Compound; Symmetry; Case; experiment; Method; Remark; Result
hexagonal ReIn intermetallic; P6/mmm, #191; fixed MnIn cell; -; AM05; -; DOS within ~0.2 eV of EF 0.360 states/eV per atom
tetragonal barium zinc silicide (BaZn4Si3); P4/mmm, #123; -; -; AM05; doubtful: it includes the strain energy of another functional's geometry; formation energy from the elements -0.18 eV/atom
rhombohedral ZnCN2; R-3m, #166; -; -; r²SCAN+rVV10; -; formation energy from the elements -0.15 eV/atom
tetragonal calcium cadmium tin phosphide (CaCdSn2P4); I-4, #82; -; -; GGA-PBEsol; without LO-TO splitting; highest phonon wavenumber at q = 0 (without LO–TO splitting) 342 cm⁻¹
hexagonal CaZnOS; P63mc, #186; uniaxial strain ∥ [11-20]: -0.75%; unstrained CaZnOS (hexagonal, P63mc): band gap = 3.7 eV; GGA-PBEsol; -; calculated Eg (direct) 2.736 eV
tetragonal Y2SiS; P4/mmm, #123; fixed Y2SiSe cell; -; HSEsol; without LO-TO splitting; highest phonon wavenumber at q = 0 (without LO–TO splitting) 296 cm⁻¹
BaAg3Si; I4mm; -; -; r²SCAN; -; lowest q = 0 optical phonon frequency ν_opt (minus sign if imaginary) 26.10 cm⁻¹
GeO2; Fddd; -; GeO2 (P42/mnm): volume = 9.22 Å³/atom (diffraction); HSE; -; volume per atom 10.3 Å³/atom
monoclinic MgSnP2O8; C2/m, #12; ε_biax = -0.5% in the (100) plane; -; GGA-PBEsol; without LO-TO splitting; highest phonon wavenumber at q = 0 (without LO–TO splitting) 1220 cm⁻¹
tetradymite-type Bi2Te2Se; -; shear strain of +3.6% between the [11-20] and [1-100] directions; unstrained Bi2Te2Se (R-3m): band gap = 0.3 eV; GW (G₀W₀@r²SCAN); -; calculated VBM–CBM gap 0.61 eV
hexagonal silver aluminum boride (Ag3AlB8); P6/mmm, #191; fixed Mg3AlB8 cell; -; MS-B86bl; -; calculated VBM–CBM gap 0.00 eV
tetragonal Ga4AsBi3; I-42m, #121; -; -; GGA-PBEsol; -; DOS within ~0.4 eV of EF 0.096 states/eV per atom
hexagonal lanthanum platinum phosphide (LaPtP); P63/mmc, #194; fixed LaPtAs cell; -; LDA (VWN); -; calculated VBM–CBM gap 0.00 eV
hexagonal copper cadmium arsenide (CuCdAs); P63mc, #186; fixed CuZnAs cell; -; GGA-PBEsol; -; lowest q = 0 optical phonon frequency ν_opt (minus sign if imaginary) -43.29 cm⁻¹
tetragonal LaAg2GeSi; I4mm, #107; -; -; vdW-DF3-opt2; -; volume per atom 20.1 Å³/atom
triclinic AgAuBr2Cl2; P-1, #2; -; -; HSE06+D3(BJ); -; calculated VBM–CBM gap 1.45 eV
tetragonal La2ScCu intermetallic; P4mm, #99; -; -; HSE; -; volume per atom 27.6 Å³/atom
zinc-blende CaO; -; -; CaO (Fm-3m): volume = 13.97 Å³/atom (293 K, diffraction); GGA-PBEsol; -; volume per atom 17.4 Å³/atom
monoclinic TiSi3C4; Cm, #8; -; -; GGA-PBEsol; -; me* 0.57 m_e
cubic YAu2Al intermetallic; Fm-3m, #225; -; -; LDA; without LO-TO splitting; highest phonon wavenumber at q = 0 (without LO–TO splitting) 203 cm⁻¹
L10 NiFe; P4/mmm, #123; shear strain of +1.2% between the [001] and [100] directions; -; LDA; -; calculated VBM–CBM gap 0.00 eV
orthorhombic Cd4SSeTe2; Pmm2, #25; -; -; GGA-PBEsol; -; lowest q = 0 optical phonon frequency ν_opt (minus sign if imaginary) -36.67 cm⁻¹
Y2S2Se; Immm; -; -; GGA-PBEsol; -; static dielectric constant ε0 14.5
SnPS3; R-3; -3% uniaxial strain along [11-20]; -; LDA; doubtful: the cells may differ in a second way, such as a distortion that only some of them made, so their differences needn't come from the stated change; lowest q = 0 optical phonon frequency ν_opt (minus sign if imaginary) 43.17 cm⁻¹
cubic Na3TeF; Pm-3m, #221; ε_biax = -1.6% in the (001) plane; -; mBEEF; -; "E_strained − E_unstrained 2.801 meV per atom; direction-averaged in-plane stress σip (positive for tension) -1.133 GPa"
Mg3RhGa2; Immm; -; -; r²SCAN; -; "lattice parameter a 3.265 Å; b lattice parameter 4.369 Å; lattice constant c 15.02 Å; D_calc 4.888 g/cm^3; average nearest-neighbour interatomic distance 2.646 Å; shortest Rh–X distance (X in the first shell) 2.524 Å"
monoclinic K4SeS5; Cm, #8; -; -; GGA-PBEsol; -; lowest q = 0 optical phonon frequency ν_opt (minus sign if imaginary) 66.58 cm⁻¹
hexagonal hafnium gallium nitride (Hf2GaN); P63/mmc, #194; uniaxial strain ∥ [1-100]: +1%; -; PET-OMat-S (machine-learned potential); -; "E_strained − E_unstrained 0.985 meV per atom; uniaxial tensile stress (negative in compression) 2.042 GPa"
orthorhombic zirconium oxide (Zr2O); Pnnm, #58; -; -; GGA-PBEsol; -; electrical resistivity at 300 K 36.1 μΩ-cm
BaCdBiF; P4/nmm; -; -; AK13; doubtful; "ε∞ (isotropic average) 9.121; isotropically averaged refractive index n(λ → ∞) 3.020"
trigonal GaAl2P2As; P3m1, #156; pressurized to 2 GPa; -; r²SCAN; -; volume per atom 20.7 Å³/atom
Ba3V2O8; R-3m; -1% biaxial strain in the (0001) plane; unstrained Ba3V2O8 (rhombohedral, R-3m): optical gap = 4.0 eV (fundamental absorption boundary, optical absorption); HSE; -; calculated VBM–CBM gap 5.51 eV